HfZr2TiSi4 (space group Pm), Nb substituting for Zr (site 1 of 2), 25% Nb by r2SCAN -> density of states within about 0.4 eV of the Fermi level 0.340 states/eV per atom
Pt$_3$Li$_3$ZnSn (space group #25) by PBEsol -> density of states within about 0.4 eV of the Fermi level 0.401 states/eV per atom
Ti$_2$MoNi (space group #225) by PBEsol -> density of states within about 0.4 eV of the Fermi level 0.638 states/eV per atom
Mo$_6$IrCu (space group #123), neutral Cu monovacancy (V$_{\mathrm{Cu}}$), simulation box of 32 atoms by r2SCAN -> density of states within about 0.4 eV of the Fermi level 0.834 states/eV per atom
Mg$_6$CuSn (space group #38) by LDA -> density of states within about 0.4 eV of the Fermi level 0.349 states/eV per atom
CsBaSb$_4$ (space group #6), neutral Ba monovacancy (V$_{\mathrm{Ba}}$), simulation box of 36 atoms by PBE -> density of states within about 0.4 eV of the Fermi level 0.411 states/eV per atom
Hf$_3$Zr$_2$N$_5$ (space group #166), neutral Zr monovacancy (V$_{\mathrm{Zr}}$), simulation box of 30 atoms by r2SCAN+SOC -> density of states within about 0.4 eV of the Fermi level 0.250 states/eV per atom
V$_3$As$_2$Se$_3$ (space group #189) by PBEsol (remark: not the ground state) -> density of states within about 0.4 eV of the Fermi level 0.779 states/eV per atom, spin polarisation near the Fermi level 34.84 %, largest spin moment on one atom 0.932 μB
Cr3Si (space group Pm-3n) by optB86b-vdW -> density of states within about 0.4 eV of the Fermi level 0.685 states/eV per atom
CdCu$_3$O$_4$ (space group #156), neutral Cu monovacancy (V$_{\mathrm{Cu}}$) (site 3 of 3), simulation box of 32 atoms by PBE -> density of states within about 0.4 eV of the Fermi level 0.840 states/eV per atom, spin polarisation near the Fermi level -27.95 %, net spin moment of the cell 8.819 μB, largest spin moment on one atom 0.511 μB
Si2CGe (space group R3m), under +0.5% of biaxial strain in the (0001) plane (on the ordered crystal's own axes) by BLYP -> density of states within about 0.4 eV of the Fermi level 0.180 states/eV per atom
BaMo$_6$S$_8$ (space group #148), Bi-on-Mo substitution (Bi$_{\mathrm{Mo}}$), x_Bi = 16.7% by AM05 -> density of states within about 0.4 eV of the Fermi level 0.414 states/eV per atom
NiCuAl$_2$ (space group #123), Ag-on-Cu substitution (Ag$_{\mathrm{Cu}}$), x_Ag = 25% by PBE -> density of states within about 0.4 eV of the Fermi level 0.245 states/eV per atom
Cu (space group Fm-3m) by PBEsol -> density of states within about 0.4 eV of the Fermi level 0.336 states/eV per atom, shear modulus (Hill average) 55.47 GPa, Young's modulus (Hill average) 149.8 GPa, elastic constant C11 202.5 GPa, elastic constant C12 149.3 GPa, elastic constant C44 90.34 GPa [measured: shear modulus = 44 GPa (approximate), Young's modulus = 120 GPa (fcc), C11 = 168.4 GPa (single crystal, 300 K, adiabatic), C12 = 121.4 GPa (fcc), C44 = 75.3 GPa]
ZrScAg$_6$ (space group #187) by LDA -> density of states within about 0.4 eV of the Fermi level 0.750 states/eV per atom
Sn$_6$Ge$_5$Si (space group #1) by r2SCAN+rVV10 -> density of states within about 0.4 eV of the Fermi level 0.067 states/eV per atom
ZrTiN (space group #65), neutral Zr monovacancy (V$_{\mathrm{Zr}}$), simulation box of 24 atoms by r2SCAN -> density of states within about 0.4 eV of the Fermi level 0.576 states/eV per atom
Co$_3$Ni$_4$Cu (space group #156) by PBE -> density of states within about 0.4 eV of the Fermi level 1.087 states/eV per atom, spin polarisation near the Fermi level -68.32 %, largest spin moment on one atom 1.772 μB
NbTiS4 (space group P-6m2), neutral Nb-on-Ti antisite, 24-atom cell by GFN1-xTB (tight binding) (remark: doubtful: it relaxed to a cell whose proportions differ from the given one's by over 8%) -> density of states within about 0.4 eV of the Fermi level 0.913 states/eV per atom
Nb2CS2, sheet by PBE (remark: doubtful) -> density of states within about 0.4 eV of the Fermi level 0.269 states/eV per atom
YFeCoB$_2$ (space group #119) by revPBE -> density of states within about 0.4 eV of the Fermi level 0.509 states/eV per atom
A15 Ta$_3$Sn, In-on-Sn substitution (In$_{\mathrm{Sn}}$), x_In = 25% by WC (remark: doubtful) -> density of states within about 0.4 eV of the Fermi level 1.022 states/eV per atom
TaWS$_4$ (space group #164) by r2SCAN+rVV10 -> density of states within about 0.4 eV of the Fermi level 0.307 states/eV per atom
W$_9$Ge$_6$Si$_{11}$Sb (space group #8) by PBEsol -> density of states within about 0.4 eV of the Fermi level 0.208 states/eV per atom